Simulation summary

Task: estimate the DFT (PBEsol) result for Li2CoNiO4 in C2/m.
Answer: density 5.016 g/cc, average nearest-neighbour interatomic distance 1.936 Å, unit-cell parameter a 9.384 Å, lattice parameter b 2.812 Å, cell parameter along the c axis 4.972 Å and angle β between the conventional lattice vectors a and c 99.40 °

Task: estimate the DFT (PBE) result for Ba2TiNbO6 in #123.
Answer: density 6.250 g/cc, average nearest-neighbour interatomic distance 2.196 Å, unit-cell parameter a 4.082 Å, cell parameter along the c axis 8.156 Å and mean distance d_avg of the 12 nearest atoms from the Ba site 2.886 Å

Task: estimate the DFT (PBEsol) result for MnGa4 in #229 (+2.4% equibiaxial strain in (001)).
Answer: density 6.325 g/cc, average nearest-neighbour interatomic distance 2.424 Å, shortest Mn–neighbor distance in the first coordination shell 2.424 Å, longest Mn bond length in the first coordination shell 2.424 Å and relative change in the (001) interplanar spacing -1.427 %

Task: estimate the DFT (PBEsol) result for BaPbHf2O6 in #25.
Answer: density 9.354 g/cc, average nearest-neighbour interatomic distance 2.163 Å, unit-cell parameter a 4.125 Å, lattice parameter b 5.839 Å, cell parameter along the c axis 5.878 Å and mean distance d_avg of the 6 nearest atoms from the Hf site 2.073 Å

Task: estimate the DFT (r2SCAN) result for hexagonal Rb3Bi.
Answer: density 3.903 g/cc, average nearest-neighbour interatomic distance 3.743 Å, unit-cell parameter a 8.399 Å, cell parameter along the c axis 6.483 Å and mean distance d_avg of the 12 nearest atoms from the Rb site 4.157 Å
Measurements on Rb3Bi (P63/mmc) find a = 6.42, c = 11.46 Å (Na3As type). Measurements on Rb3Bi (cubic) find a density of 4.27 g/cm³ (X-ray density).

Task: estimate the rev-vdW-DF2 result for PbZnTe2 in P3m1.
Answer: density 6.840 g/cc, average nearest-neighbour interatomic distance 2.822 Å, unit-cell parameter a 4.310 Å, cell parameter along the c axis 15.93 Å and Te-site bond distance averaged over the first neighbor shell 2.922 Å

Task: estimate the DFT (PBEsol) result for Hg4CdSeTe4 in R3m.
Answer: density 7.456 g/cc, average nearest-neighbour interatomic distance 2.771 Å, unit-cell parameter a 4.562 Å, cell parameter along the c axis 55.75 Å and mean distance d_avg of the 4 nearest atoms from the Cd site 2.806 Å

Q: What does DFT (PBEsol) give for cubic K2SnCl6?
A: The density is 2.788 g/cc, the average nearest-neighbour interatomic distance is 2.675 Å, the unit-cell parameter a is 9.918 Å and the mean distance d_avg of the 6 nearest atoms from the Sn site is 2.438 Å.
Measurements on it find a density of 2.71 g/cm³ (cubic) and a = 9.98 Å (K2PtCl6 type).

Q: What does DFT (PBE) give for LiNbSe3 in R3c?
A: The density is 4.981 g/cc, the average nearest-neighbour interatomic distance is 2.504 Å, the unit-cell parameter a is 6.640 Å, the cell parameter along the c axis is 17.64 Å and the mean distance d_avg of the 4 nearest atoms from the Se site is 2.655 Å.

Task: estimate the DFT (PBE) result for Ca3Mg2 in #127.
Answer: density 1.610 g/cc, average nearest-neighbour interatomic distance 3.342 Å, unit-cell parameter a 8.986 Å, cell parameter along the c axis 4.314 Å and mean distance d_avg of the 9 nearest atoms from the Mg site 3.421 Å

Q: What does rev-vdW-DF2 give for PbGeO2 in Pnma?
A: The density is 7.553 g/cc, the average nearest-neighbour interatomic distance is 2.002 Å, the unit-cell parameter a is 5.266 Å, the lattice parameter b is 4.523 Å, the cell parameter along the c axis is 11.51 Å and the mean distance d_avg of the 4 nearest atoms from the Pb site is 2.413 Å.

Task: estimate the DFT (PBEsol) result for LiHg6Cd in P4/mmm.
Answer: density 12.79 g/cc, average nearest-neighbour interatomic distance 3.081 Å, unit-cell parameter a 4.407 Å, cell parameter along the c axis 8.843 Å and mean distance d_avg of the 12 nearest atoms from the Hg site 3.120 Å

Task: estimate the DFT (PBE) result for NaS in #194.
Answer: density 1.625 g/cc, average nearest-neighbour interatomic distance 2.777 Å, unit-cell parameter a 4.837 Å, cell parameter along the c axis 5.553 Å and closest interatomic contact involving sodium 2.777 Å
Measurements on NaS (α, Na2O2 type, P-62m) find a density of 2.01 g/cm³.

Q: What does DFT (PBEsol) give for HfCu in #221?
A: The density is 12.36 g/cc, the average nearest-neighbour interatomic distance is 2.764 Å, the unit-cell parameter a is 3.191 Å and the closest interatomic contact involving copper is 2.764 Å.

Q: What does DFT (PBE) give for MnMgSe2 in R3m (remark: not the ground state)?
A: The density is 3.738 g/cc, the average nearest-neighbour interatomic distance is 2.558 Å, the unit-cell parameter a is 4.221 Å, the cell parameter along the c axis is 20.49 Å and the mean distance d_avg of the 4 nearest atoms from the Mg site is 2.592 Å.

Task: estimate the DFT (PBEsol) result for ordered Zr0.25Hf0.75O2 in #25.
Answer: density 5.090 g/cc, average nearest-neighbour interatomic distance 1.977 Å, unit-cell parameter a 3.977 Å, lattice parameter b 6.435 Å, cell parameter along the c axis 9.622 Å and mean distance d_avg of the 5 nearest atoms from the Hf site 2.017 Å

Q: What does DFT (PBEsol) give for Ba2ZrTiO6 in Fm-3m (+1.6% biaxial strain in the (110) plane)?
A: The density is 6.131 g/cc, the average nearest-neighbour interatomic distance is 2.174 Å, the shortest O–neighbor distance in the first coordination shell is 1.982 Å, the longest O bond length in the first coordination shell is 2.124 Å and the relative change in the (110) interplanar spacing is -1.037 %.

Q: What does DFT (PBEsol) give for Nb4CN3 in Cmmm?
A: The density is 8.329 g/cc, the average nearest-neighbour interatomic distance is 2.172 Å, the unit-cell parameter a is 6.222 Å, the lattice parameter b is 8.794 Å, the cell parameter along the c axis is 3.102 Å and the mean distance d_avg of the 6 nearest atoms from the Nb site is 2.198 Å.

Q: What does DFT (LDA) give for MoTaN2 in #187?
A: The density is 12.61 g/cc, the average nearest-neighbour interatomic distance is 2.162 Å, the unit-cell parameter a is 2.919 Å, the cell parameter along the c axis is 5.440 Å and the mean distance d_avg of the 6 nearest atoms from the Mo site is 2.158 Å.

Q: What does rev-vdW-DF2 give for As3AlB2N6 in #38?
A: The density is 4.204 g/cc, the average nearest-neighbour interatomic distance is 1.658 Å, the unit-cell parameter a is 5.482 Å, the lattice parameter b is 2.833 Å, the cell parameter along the c axis is 18.18 Å and the mean distance d_avg of the 3 nearest atoms from the As site is 2.067 Å.

Q: What does DFT (PBEsol) give for AuPO2 in #166 (remark: doubtful)?
A: The density is 8.395 g/cc.

Q: What does DFT (PBEsol) give for Pd2GeSi in Pmn21?
A: The density is 8.574 g/cc, the average nearest-neighbour interatomic distance is 2.466 Å, the unit-cell parameter a is 3.435 Å, the lattice parameter b is 5.729 Å, the cell parameter along the c axis is 6.171 Å and the mean distance d_avg of the 10 nearest atoms from the Pd site is 2.693 Å.

Q: What does DFT (PBE) give for HfSiO4 in #26?
A: The density is 4.351 g/cc, the average nearest-neighbour interatomic distance is 1.754 Å, the unit-cell parameter a is 5.952 Å, the lattice parameter b is 8.282 Å, the cell parameter along the c axis is 4.190 Å and the mean distance d_avg of the 4 nearest atoms from the Hf site is 2.020 Å.
Measurements on HfSiO4 (phase not stated) find a density of 6.97 g/cm³.

Q: What does DFT (PBEsol) give for SbGa3Al2N6 in #156?
A: The density is 5.441 g/cc, the average nearest-neighbour interatomic distance is 1.946 Å, the unit-cell parameter a is 3.172 Å, the cell parameter along the c axis is 16.42 Å and the mean distance d_avg of the 4 nearest atoms from the Sb site is 2.286 Å.

Task: estimate the DFT (PBE) result for TaSi3Ge4 in #38.
Answer: density 4.970 g/cc, average nearest-neighbour interatomic distance 2.452 Å, unit-cell parameter a 3.936 Å, lattice parameter b 8.173 Å, cell parameter along the c axis 11.54 Å and mean distance d_avg of the 4 nearest atoms from the Ta site 2.539 Å

Task: estimate the DFT (PBE) result for LaGaSe3 in #161.
Answer: density 4.551 g/cc, average nearest-neighbour interatomic distance 2.482 Å, unit-cell parameter a 7.131 Å, cell parameter along the c axis 22.15 Å and closest interatomic contact involving gallium 2.348 Å

Q: What does DFT (PBE) give for ZnCo2Ge in Fm-3m?
A: The density is 8.966 g/cc, the average nearest-neighbour interatomic distance is 2.487 Å, the unit-cell parameter a is 5.744 Å and the mean distance d_avg of the 8 nearest atoms from the Zn site is 2.487 Å.
Measurements on ZnCo2Ge (Fm-3m) find a = 5.74 Å (MnCu2Al type).

Task: estimate the DFT (PBE) result for W3NbO8 in #10.
Answer: density 9.353 g/cc, average nearest-neighbour interatomic distance 1.989 Å, unit-cell parameter a 4.999 Å, lattice parameter b 2.743 Å, cell parameter along the c axis 10.00 Å and angle β between the conventional lattice vectors a and c 90.21 °

Q: What does DFT (PBE) give for BaRbFe4As4 in #65 (↑↓↑↓ spin stacking of (001) planes)?
A: The density is 6.037 g/cc and the average nearest-neighbour interatomic distance is 2.566 Å.

Task: estimate the DFT (PBE) result for Al2S3 in #9.
Answer: density 2.215 g/cc, average nearest-neighbour interatomic distance 2.238 Å, unit-cell parameter a 11.43 Å, lattice parameter b 6.540 Å, cell parameter along the c axis 7.067 Å and angle β between the conventional lattice vectors a and c 121.6 °
In experiments on Al2S3 (wurtzite, P63mc), the density is 2.55 g/cm³.

Task: estimate the DFT (PBE) result for Sc3FeC4 in Immm.
Answer: density 4.454 g/cc, average nearest-neighbour interatomic distance 1.871 Å, unit-cell parameter a 3.391 Å, lattice parameter b 4.346 Å, cell parameter along the c axis 12.08 Å and mean distance d_avg of the 4 nearest atoms from the Fe site 2.082 Å
Experimentally, it has a = 3.369, b = 4.382, c = 12.096 Å (293 K, X-ray diffraction, on the paper's own axes).

Task: estimate the DFT (PBEsol) result for In2BN2As in #44.
Answer: density 6.468 g/cc, average nearest-neighbour interatomic distance 1.859 Å, unit-cell parameter a 3.480 Å, lattice parameter b 9.693 Å, cell parameter along the c axis 5.227 Å and mean distance d_avg of the 2 nearest atoms from the B site 1.532 Å